Crystal & Space group & System & Theory & Remark & Result & observed \\
\hline
AgInO2 & R-3m & - & PBE+D3 & doubtful & density of states N(E) averaged over approximately EF ± 0.2 eV 0.081 states/eV per atom & - \\
AgAl4 & P-6m2 & - & RPBE & - & density of states N(E) averaged over approximately EF ± 0.2 eV 0.366 states/eV per atom & - \\
ZrNiSi4 & R-3m & - & GGA-PBEsol & - & density of states N(E) averaged over approximately EF ± 0.2 eV 0.274 states/eV per atom & - \\
SnGe & P2/c & - & GGA-PBEsol & - & density of states N(E) averaged over approximately EF ± 0.2 eV 0.463 states/eV per atom & - \\
FeCo2NiB2 & Fmm2 & - & GGA-PBE & - & density of states N(E) averaged over approximately EF ± 0.2 eV 1.006 states/eV per atom; electron spin polarization in an energy window around EF -48.36 %; largest local spin magnetic moment μ_spin 1.917 μ_B & - \\
WMoN2 & P-3m1 & (0001) plane strained biaxially by -1% & rSCAN & - & density of states N(E) averaged over approximately EF ± 0.2 eV 0.424 states/eV per atom; average band velocity magnitude at EF 7.659 10⁵ m/s & - \\
IrCo5 & C2/m & - & LDA (VWN) & - & density of states N(E) averaged over approximately EF ± 0.2 eV 1.479 states/eV per atom; electron spin polarization in an energy window around EF -24.19 %; largest local spin magnetic moment μ_spin 1.715 μ_B & - \\
WMoGeSi3 & P4mm & - & GGA-PBE & - & density of states N(E) averaged over approximately EF ± 0.2 eV 0.092 states/eV per atom & - \\
PdPtTe2 & P-3m1 & - & RPBE & - & density of states N(E) averaged over approximately EF ± 0.2 eV 0.518 states/eV per atom; average band velocity magnitude at EF 5.578 10⁵ m/s & - \\
WTe2 & - & two-dimensional (2D) nanosheet, uniaxially strained in-plane by +4%, normal to a shortest lattice vector & MS2 & - & density of states N(E) averaged over approximately EF ± 0.2 eV 0.227 states/eV per atom & - \\
τ-MnAl & P4/mmm & - & LDA & - & density of states N(E) averaged over approximately EF ± 0.2 eV 0.527 states/eV per atom; average band velocity magnitude at EF 4.843 10⁵ m/s; electron spin polarization in an energy window around EF -40.38 %; isotropic shear modulus μ (Hill approximation) 93.80 GPa; aggregate Young's modulus Y (VRH) 234.1 GPa; elastic stiffness coefficient c11 332.4 GPa & - \\
NbReS4 & P-6m2 & pressure: 6 GPa & LDA & - & density of states N(E) averaged over approximately EF ± 0.2 eV 0.704 states/eV per atom & - \\
Cd4ZnO5 & I4/mmm & - & GGA-PBE & doubtful & density of states N(E) averaged over approximately EF ± 0.2 eV 0.045 states/eV per atom & - \\
TaWTe4 & - & sheet & revPBE & - & density of states N(E) averaged over approximately EF ± 0.2 eV 0.628 states/eV per atom & - \\
Al2MnCu & P4/mmm & - & r²SCAN & - & density of states N(E) averaged over approximately EF ± 0.2 eV 0.382 states/eV per atom; average band velocity magnitude at EF 5.399 10⁵ m/s; electron spin polarization in an energy window around EF -16.57 %; largest local spin magnetic moment μ_spin 2.919 μ_B & - \\
RhCuAl4 & I422 & uniaxially strained by +2.4% along [001] & revPBE & doubtful & density of states N(E) averaged over approximately EF ± 0.2 eV 0.378 states/eV per atom & - \\
bcc Mo & - & - & GGA-PBEsol & - & density of states N(E) averaged over approximately EF ± 0.2 eV 0.620 states/eV per atom; average band velocity magnitude at EF 8.048 10⁵ m/s; direction-averaged Drude plasma frequency 8.799 eV; ρ0λ averaged over transport directions 5.915 10⁻¹⁶ Ω m² & plasma energy = 5.78 eV (from infrared Drude fit, optical); Mo (Im-3m): product of resistivity and mean free path = 6.2 10⁻¹⁶ Ω m² (film, 295 K, by Fuchs' model, Fuchs-Sondheimer fit of resistivity against thickness) \\
ZrTiTa2Si2 & Amm2 & pressure: 3 GPa & SCAN & - & density of states N(E) averaged over approximately EF ± 0.2 eV 0.767 states/eV per atom & - \\
L12 TaCo3 & Pm-3m & - & GGA-PBEsol & - & density of states N(E) averaged over approximately EF ± 0.2 eV 0.990 states/eV per atom; average band velocity magnitude at EF 2.520 10⁵ m/s; isotropic shear modulus μ (Hill approximation) 149.5 GPa; aggregate Young's modulus Y (VRH) 379.3 GPa; elastic stiffness coefficient c11 413.6 GPa; elastic stiffness coefficient c12 203.3 GPa & - \\
CaLi2Si2 & I4/mmm & pressure: 6 GPa & GGA-PBEsol & - & density of states N(E) averaged over approximately EF ± 0.2 eV 0.282 states/eV per atom & - \\
CoAg2Cu & Pmm2 & pressure: 6 GPa & GGA-PBE & - & density of states N(E) averaged over approximately EF ± 0.2 eV 0.897 states/eV per atom; electron spin polarization in an energy window around EF -65.89 %; largest local spin magnetic moment μ_spin 1.580 μ_B & - \\
FeCoTe2 & - & sheet & GGA-PBE & doubtful & density of states N(E) averaged over approximately EF ± 0.2 eV 0.679 states/eV per atom & - \\
YTaReZn & F-43m & - & GGA-PBEsol & - & density of states N(E) averaged over approximately EF ± 0.2 eV 0.726 states/eV per atom; average band velocity magnitude at EF 3.303 10⁵ m/s & - \\
NiCu2Al & R-3m & uniaxially strained by +1.5% along [0001] & GGA-PBEsol & - & density of states N(E) averaged over approximately EF ± 0.2 eV 0.610 states/eV per atom; average band velocity magnitude at EF 4.419 10⁵ m/s; E_strain 1.850 meV per atom; uniaxial stress (tension positive) 3.422 GPa & - \\
MnCo2 & P-3m1 & - & PW91 & - & density of states N(E) averaged over approximately EF ± 0.2 eV 1.543 states/eV per atom; average band velocity magnitude at EF 2.868 10⁵ m/s & - \\
TlAsGe2N4 & I-4 & - & SCAN & - & density of states N(E) averaged over approximately EF ± 0.2 eV 0.676 states/eV per atom & - \\
In2Bi2Te3 & R-3m & lattice fixed to that of Al2Bi2Te3 & PBE+D3(BJ) & - & density of states N(E) averaged over approximately EF ± 0.2 eV 0.418 states/eV per atom & - \\
SnWTe4 & P-6m2 & (0001) plane strained biaxially by +3% & rev-vdW-DF2 & - & density of states N(E) averaged over approximately EF ± 0.2 eV 0.407 states/eV per atom; mean biaxial stress (tension positive) 2.649 GPa & - \\
TaSi2C3 & P3m1 & (0001) plane strained biaxially by -0.5% & r²SCAN & - & density of states N(E) averaged over approximately EF ± 0.2 eV 0.350 states/eV per atom & - \\
CaCr2PAs & P3m1 & pressure: 4 GPa & r²SCAN & - & density of states N(E) averaged over approximately EF ± 0.2 eV 0.664 states/eV per atom; electron spin polarization in an energy window around EF -3.47 %; largest local spin magnetic moment μ_spin 3.210 μ_B & - \\
CoFe & Pm-3m & uniaxially strained by +1% along [111] & GGA-PBEsol & - & density of states N(E) averaged over approximately EF ± 0.2 eV 0.751 states/eV per atom; electron spin polarization in an energy window around EF -64.11 %; largest local spin magnetic moment μ_spin 2.693 μ_B; E_strain 1.092 meV per atom; uniaxial stress (tension positive) 3.355 GPa & unstrained CoFe (CuZn type, Pm-3m): ordered moment = 3 μB (for Fe, ordered state) \\
Sb3AgSn & Cm & - & GGA-PBEsol & - & density of states N(E) averaged over approximately EF ± 0.2 eV 0.488 states/eV per atom & - \\